Calculated properties

Compound & Space group & Functional & Result & experiment \\
\hline
YNiP & I41md, #109 & r2SCAN, for the best-conducting or the mean polarisation & ħω_p of the lowest plasmon (most conductive polarisation or polarisation average) 16.80 eV & - \\
Mg3SbN & Pm-3m & r2SCAN, of the electrons alone, at long wavelengths & birefringence Δn 0.000; refractive index 3.216 & - \\
ZrTiGeO6 & P312, #149 & r2SCAN & electronic part of the relative permittivity (εel) 5.11; lowest optical phonon frequency 100 cm⁻¹; highest optical phonon frequency for q → 0 including the nonanalytic term 773 cm⁻¹; highest principal index of refraction 2.29; maximum principal-axis Born charge Z* for Zr 7.03 e & - \\
TlPb2Se2F & P3m1, #156 & r2SCAN with spin-orbit coupling & valence-band-edge Rashba constant calculated with r²SCAN 1.67 eV Å; valley splitting at the valence band maximum (r2SCAN) 0.000 meV & - \\
Ni5ZnSe & P4/mmm, #123 & r2SCAN & theoretical density 8.65 g/cm3; cohesive energy Ec 4.01 eV/atom; D(EF) 0.303 per eV per atom & - \\
BaAu3Ge & I4mm & PBE & theoretical density 11.03 g/cm3; energy relative to competing phases 20 meV per atom; cohesive energy Ec 3.48 eV/atom; D(EF) 0.47 per eV per atom & - \\
NaRhTe2 & R-3m, #166 & r2SCAN+rVV10 & volume per atom 24.9 A^3/atom & - \\
Ra3Ga2Se6 & C2/c, #15 & r2SCAN+rVV10 with independent particles and HSE06's gap, at 589 nm & birefringence Δn at 589 nm for a photon energy below the direct gap 0.086; real part of the refractive index at 589 nm (provided the direct gap exceeds the photon energy) 2.48 & - \\
NaHS & R3m, #160 & r2SCAN & net spin moment 0.00 μB/atom & - \\
Te2Se & C2, #5 & rev-vdW-DF2 & enthalpy of formation -0.03 eV/atom & - \\
Cr3Si-type Mo3Pt & - & r2SCAN & volume per atom 15.5 A^3/atom & volume = 15.50 Å³/atom (diffraction) \\
MoO3·2H2O & C2/m & r2SCAN+rVV10 & theoretical density 2.86 g/cm3; energy relative to competing phases 19 meV per atom; cohesive energy Ec 4.42 eV/atom & H2MoO4(H2O)1 (P21/c): density = 3.124 g/cm³ (given as specific gravity) \\
CaPbPoTe & P4/mmm & r2SCAN+rVV10 & static relative permittivity 105.1 & - \\
Hf4Sn2B2C & R-3m & phonons alone in r2SCAN, at 300 K & electron mean free path λ at 300 K (r2SCAN) 10.8 nm & - \\
PbSn2SeI4 & I4/mcm & r2SCAN+rVV10 & enthalpy of formation -0.49 eV/atom & - \\
TcRuAl2 & P4/nmm, #129 & r2SCAN & room-temperature resistivity 23.9 μΩ cm & - \\